C15 HfMo2
functional: r²SCAN
density: 11.43 g/cm³
cohesive energy: 6.04 eV/atom
states at Fermi level: 0.474 per eV per atom
lab value: HfMo2 (phase not stated): density 11.5 g/cm³ (approximate)

NaAl(CO3)(OH)2 (No. 74)
functional: r²SCAN
energy of formation: -1.97 eV/atom
lab value: formation enthalpy -1963 kJ/mol (powder, 298 K, HCl solution calorimetry)